Computed values

HfIr4Sn6 (No. 121); r²SCAN; atomic volume: 21.0 Å3/atom
Y3Pd3Cu (Imm2); r²SCAN; atomic volume: 21.2 Å3/atom
CuGdS2SrTe (No. 63); r2SCAN+rVV10; atomic volume: 25.8 Å3/atom
Pd7Au3Zn2 (Fmmm); r²SCAN; atomic volume: 15.3 Å3/atom
F5MoN2 (No. 71); r2SCAN+U+rVV10; atomic volume: 16.0 Å3/atom
SnY6Zn5 (No. 65); r²SCAN; atomic volume: 23.4 Å3/atom
Mg4Pt3Zn (No. 139); r²SCAN; atomic volume: 15.8 Å3/atom
Fe4Rh (No. 139); r²SCAN; atomic volume: 12.4 Å3/atom
Sc3MnGa5 (Amm2); r²SCAN; atomic volume: 17.7 Å3/atom
TiNi4Rh (F-43m); r²SCAN; atomic volume: 11.8 Å3/atom
BrCdI (No. 156); r2SCAN+rVV10; atomic volume: 32.3 Å3/atom
Ni2Y2Zr (No. 71); r²SCAN; atomic volume: 21.0 Å3/atom
Cu2O4Zn (No. 2); r²SCAN; atomic volume: 10.2 Å3/atom
CSn3Zr5 (No. 193); r²SCAN; atomic volume: 20.2 Å3/atom; vs experimental value: volume = 19.82 Å³/atom (diffraction)
Al2AuCuSe4 (No. 121); r²SCAN; atomic volume: 22.9 Å3/atom
NaScB2O5 (P21/c); r²SCAN; atomic volume: 10.9 Å3/atom; vs experimental value: volume = 11.06 Å³/atom (293 K, diffraction)
Cr2EuO8Rb (No. 12); r²SCAN; atomic volume: 18.4 Å3/atom
Eu3O6Si (No. 36); r²SCAN; atomic volume: 14.3 Å3/atom
Cu5O13TlV3 (No. 2); r²SCAN; atomic volume: 12.1 Å3/atom; vs experimental value: volume = 12.24 Å³/atom (diffraction)
InLa6Rh2 (No. 12); r²SCAN; atomic volume: 29.7 Å3/atom
Li4CrTi3S8 (Cm); r²SCAN; atomic volume: 16.1 Å3/atom
BaFS2Y (No. 123); r2SCAN+rVV10; atomic volume: 24.6 Å3/atom
MnNa2NpS4 (No. 10); r²SCAN; atomic volume: 21.4 Å3/atom
Se12Te17 (No. 1); r2SCAN+rVV10; atomic volume: 34.7 Å3/atom
ordered Ta0.5Nb0.5Pd (No. 47); r²SCAN; atomic volume: 16.1 Å3/atom
Cl6RaSn2 (No. 12); r2SCAN+rVV10; atomic volume: 30.2 Å3/atom
In3SrZn2 (No. 12); r²SCAN; atomic volume: 24.4 Å3/atom
CoIn3Pt12 (No. 123); r²SCAN; atomic volume: 15.8 Å3/atom
NbMo3Fe8 (P3m1); r²SCAN; atomic volume: 13.2 Å3/atom
K3O9Pu2Sc (No. 164); r²SCAN; atomic volume: 14.4 Å3/atom
MgMnO12P3Ti (No. 9); r2SCAN+U; atomic volume: 12.0 Å3/atom
Ba2Bi3InLi4 (No. 115); r2SCAN+rVV10; atomic volume: 27.7 Å3/atom